Calculated properties

Ag2GaAlSe4 (space group No. 82) | HSE06 hybrid DFT | calculated direct gap Eg^dir: 1.88 eV | calculated E_gap with SO coupling: 1.83 eV
MgZrN2 (space group No. 141) | HSE06 hybrid DFT | calculated direct gap Eg^dir: 1.61 eV | calculated density: 5.26 g/cc | signed distance to the hull of all other phases (positive above): -105 meV per atom
Cu4SnP10 (space group No. 160) | HSE06 hybrid DFT | calculated direct gap Eg^dir: 1.49 eV | calculated E_gap with SO coupling: 1.04 eV
stannite CuZn2GaS4 | r2SCAN meta-GGA | calculated direct gap Eg^dir: 1.75 eV
mullite-type GdMn2O5 | HSE06 hybrid DFT | calculated direct gap Eg^dir: 3.09 eV
TiSn2O6 (space group P42/mnm) | HSE06 hybrid DFT | calculated direct gap Eg^dir: 3.56 eV
CdZnSn2As4 (space group No. 82) | r²SCAN+rVV10 | calculated direct gap Eg^dir: 0.15 eV
Cd2SnGeP4 (space group No. 82) | HSE06 hybrid DFT | calculated direct gap Eg^dir: 1.41 eV | calculated E_gap with SO coupling: 1.40 eV
AlS (space group No. 160) | r²SCAN+D4 | calculated direct gap Eg^dir: 2.88 eV
InSiSe3 (space group No. 148) | HSE06 hybrid DFT | calculated direct gap Eg^dir: 2.09 eV | calculated E_gap with SO coupling: 1.73 eV
K2NiF4-type Ba2ZrO4 | HSE06 hybrid DFT | calculated direct gap Eg^dir: 4.78 eV | calculated E_gap with SO coupling: 4.60 eV
MnCr2O4 (space group Fd-3m) | HSE06 hybrid DFT | calculated direct gap Eg^dir: 4.26 eV | calculated density: 4.96 g/cc [measured: band gap 2.5 eV (single crystal, 10 K, optical conductivity onset from reflectivity), density 4.952 g/cm³ (spinel, X-ray)]
MgGa2GeN4 (space group No. 121) | HSE06 hybrid DFT | calculated direct gap Eg^dir: 3.47 eV | calculated E_gap with SO coupling: 3.47 eV
ordered MgSe0.2S0.8 (space group No. 166) | HSE06 hybrid DFT | calculated direct gap Eg^dir: 3.89 eV
gurimite (Ba3V2O8) | HSE06 hybrid DFT | calculated direct gap Eg^dir: 5.57 eV [measured: band gap 3.57 eV (powder, UV-vis diffuse reflectance)]
K2GeSe3 (space group No. 2) | HSE06 hybrid DFT | calculated direct gap Eg^dir: 2.77 eV | calculated E_gap with SO coupling: 2.61 eV
La2ZrO5 (space group No. 62) | HSE06 hybrid DFT | calculated direct gap Eg^dir: 5.64 eV | calculated E_gap with SO coupling: 5.56 eV
Pr2BiVO8 (space group No. 119) | HSE06 hybrid DFT (remark: 4f levels left out) | calculated direct gap Eg^dir: 3.32 eV
wurtzite-derived ZnSiN2 | HSE06 hybrid DFT | calculated direct gap Eg^dir: 5.21 eV
Ga3Mo(NO2)4(NO3)16 (space group No. 1) | HSE06 hybrid DFT | calculated direct gap Eg^dir: 1.81 eV
SrLa2O4 (space group No. 62) | HSE06 hybrid DFT | calculated direct gap Eg^dir: 4.75 eV
LiGeSbTe3 (space group No. 156) | r²SCANh | calculated direct gap Eg^dir: 1.33 eV | calculated E_gap with SO coupling: 0.81 eV | calculated density: 5.75 g/cc | signed distance to the hull of all other phases (positive above): 55 meV per atom
Zr3Ni3Sb4 (space group No. 220) | HSE06+D3 | calculated direct gap Eg^dir: 0.96 eV | calculated density: 8.84 g/cc | signed distance to the hull of all other phases (positive above): -78 meV per atom
RbBiSe2 (space group No. 166) | HSE06 hybrid DFT | calculated direct gap Eg^dir: 2.12 eV
tetragonal Zn2TiO4 | r²SCANh | calculated direct gap Eg^dir: 3.79 eV | calculated density: 5.38 g/cc | signed distance to the hull of all other phases (positive above): 9 meV per atom [measured: Zn2TiO4 (cubic inverse spinel, Fd-3m): optical gap 3.44 eV (direct Tauc plot, phase assigned within multiphase powder, diffuse reflectance Tauc plot); Zn2TiO4 (spinel, Fd-3m): density 5.12 g/cm³]
chalcopyrite ZnSnP2 | HSE06 hybrid DFT | calculated direct gap Eg^dir: 1.68 eV | calculated E_gap with SO coupling: 1.65 eV [measured: band gap 1.6 eV (chalcopyrite, direct, approximate value), band gap 1.45 eV (chalcopyrite, 300 K, direct, undoped)]
CsTbW2O8 (space group No. 15) | HSE06 hybrid DFT (remark: 4f levels left out) | calculated direct gap Eg^dir: 4.97 eV | calculated E_gap with SO coupling: 4.92 eV
Tl2SrTe2 (space group R-3m) | HSE06 hybrid DFT | calculated direct gap Eg^dir: 1.91 eV | calculated E_gap with SO coupling: 1.28 eV
Cu2Al2Se3S (space group No. 5) | HSE06 hybrid DFT | calculated direct gap Eg^dir: 2.46 eV | calculated density: 4.43 g/cc | signed distance to the hull of all other phases (positive above): 5 meV per atom
K2In4O7 (space group P-31m) | HSE06 hybrid DFT | calculated direct gap Eg^dir: 3.01 eV | calculated E_gap with SO coupling: 2.97 eV
HgTl2O (space group No. 160) | HSE06 hybrid DFT | calculated direct gap Eg^dir: 1.03 eV
AuIrTe4 (space group No. 10) | r²SCANh | calculated direct gap Eg^dir: 0.92 eV | calculated density: 9.07 g/cc | signed distance to the hull of all other phases (positive above): -17 meV per atom